DFT results

GGA-PBE predicts that AgInO (Cmme) (constrained to the InAuO lattice) has a calculated electronic band gap of 0.0 eV.
SCAN predicts that Co (Fm-3m) has a DOS near E_F (about ±0.2 eV) of 0.594 states/eV per atom, a mean Fermi speed of 5.462 10⁵ m/s, a spin polarisation near the Fermi level of -56.87 % and a largest atomic spin magnetic moment of 1.856 μB. In the lab, Co (cubic close-packed (fcc), nanocrystalline, Fm-3m) shows an ordered moment of 1.8 μB (film, 21.6 nm, for Co, 300 K, SQUID magnetometry).
GGA-PBEsol predicts that SiGe (R3m) has a theoretical density of 3.930 g/cm³, an average nearest-neighbor distance of 2.383 Å, a length of lattice vector a of 3.921 Å, a unit-cell edge length c of 47.95 Å and a ⟨d⟩ from the Si site to its 4 NNs of 2.389 Å.
GFN1-xTB (tight binding) predicts that bcc W ((001)-plane biaxial strain: +2%, cell clamped out of plane) has an E(ε) − E(0) of 25.36 meV per atom and a mean in-plane normal stress in the tension-positive convention of 10.95 GPa.
r²SCAN predicts that NiCs₆O₄ (P6₃mc) has a largest atomic spin magnetic moment of 1.620 μB.
GGA-PBE gives TiWMoRuO₈ (Pm) (remark: doubtful: it includes the strain energy of another functional's geometry) a formation energy from the elements of -2.0 eV per atom.
r²SCAN+D3(BJ) gives GaNaSeTe (P-6m2) a formation energy from the elements of -0.2 eV per atom.
SevenNet-l3i5+D3(BJ) (machine-learned potential) predicts that CSi3O8 (C2) has a formation energy from the elements of -2.3 eV per atom.
HSE gives AlGaIn₂SbAs₃ (Pmm2) (under uniaxial strain of +2% in the [010] direction) a calculated electronic band gap of 0.9 eV.
SCAN gives Ge₅Si (I-4m2) a calculated electronic band gap of 0.3 eV.
SevenNet-0 (machine-learned potential) predicts that Rb3CuO2 (R-3c) has a bulk modulus B of 23 GPa.
r²SCAN predicts that AgNaBr₂ (P3m1) (constrained to the NaAgCl₂ lattice) has an average nearest-neighbor distance of 2.784 Å and a ⟨d⟩ from the Br site to its 6 NNs of 2.785 Å.
GGA-PBE predicts that Ni (Fd-3m) (remark: doubtful) has a magnetization M of 0.6 μ_B/atom. Experimentally, Ni (fcc, Fm-3m) has a saturation moment per atom of 0.61 μB (298 K).
r²SCAN+rVV10 gives TiZrSr₂O₆ (P4mm) an energy difference ΔE with respect to the P4/mmm phase of -2.13 meV per atom.
GGA-PBEsol gives In5Sb4As (R3m) (-1.5% uniaxial strain along [0001]) a mean atomic volume of 33 Å3/atom.
GGA-PBEsol predicts that TiW₃S₇Se (P3m1) (remark: doubtful: it includes the strain energy of another functional's geometry) has a formation energy from the elements of -1.0 eV per atom.
vdW-DF-cx predicts that LiSbTe₂ (R-3m) has a calculated minimum vertical band gap of 0.744 eV.
GGA-PBE gives RuLaKO₄ (I4mm) (+1.5% biaxial strain parallel to (001)) a mean atomic volume of 14 Å3/atom.
PET-OMat-S (machine-learned potential) predicts that Sb₃B₅N₈ (P3m1) (remark: doubtful: it includes the strain energy of another functional's geometry) has a formation energy from the elements of 0.2 eV per atom.
PBE+D3(BJ) predicts that demicheleite-(Cl) (BiSCl) (P = 1.5 GPa) has a directionally averaged hole effective mass (harmonic mean) of 0.619 m_0.
revPBE gives hexagonal Ge₂Sb₂Te₅ (P-3m1) (+5.4% [11-20]/[0001] shear strain) (remark: doubtful: the k-points may have missed a band edge, or a crossing of bands) a calculated electronic band gap of 0.2 eV. In experiments on unstrained Ge2Sb2Te5 (hexagonal, P-3m1), the optical gap is 0.5 eV.
GGA-PBEsol gives AlScY₂N₄ (R3m) a formation energy from the elements of -1.7 eV per atom.
GGA-PBE predicts that Zr₃Hf₂N₅ (C2/m) has a DOS near E_F (about ±0.2 eV) of 0.317 states/eV per atom.
rigid-ion Morse (force field) predicts that ZnMg₃O₄ (Pm-3m) (P = 5 GPa) has a mean atomic volume of 9 Å3/atom.
PBE+D3(BJ) gives In₄Te₂SeS (Cm) an electron effective mass m* of 0.08 m_0.
GGA-PBE predicts that Ga2PSb (R3m) (+1% biaxial strain in the (0001) plane) has a length of lattice vector a of 4.188 Å, a unit-cell edge length c of 20.30 Å, a theoretical density of 4.721 g/cm³, an average nearest-neighbor distance of 2.474 Å, a shortest center-to-vertex distance in the P coordination polyhedron of 2.381 Å and a longest P bond length in the first coordination shell of 2.517 Å.
PET-OMat-S (machine-learned potential) gives VNbTaZrC₄ (R3m) ((0001)-plane biaxial strain: +3%, cell clamped out of plane) an E(ε) − E(0) of 36.84 meV per atom and a mean in-plane normal stress in the tension-positive convention of 16.66 GPa.
GW (G0W0@PBEsol) predicts that Ga₄SeS₃ (P3m1) has a calculated minimum vertical band gap of 2.302 eV.
revPBE+D3(BJ) predicts that a 2D form of LaOBiS₂ (+1.6% in-plane biaxial strain) has a CBM depth below vacuum of 4.3 eV.
GGA-PBEsol gives GeSb₂Te₄ (I-4m2) a theoretical density of 6.384 g/cm³, an average nearest-neighbor distance of 2.968 Å, a length of lattice vector a of 6.015 Å, a unit-cell edge length c of 11.89 Å and a ⟨d⟩ from the Sb site to its 6 NNs of 3.018 Å. Measurements on GeSb2Te4 (stable, layered, R-3m) find a density of 6.467 g/cm³ (calculated from lattice parameters).
PBE+D3(BJ) predicts that Te (Pm-3m) has a mean atomic volume of 32 Å3/atom. Measurements on Te (P3121) find a volume of 33.94 Å³/atom (diffraction).
revPBE predicts that Cu3Cl2Br (Immm) has a calculated electronic band gap of 0.5 eV.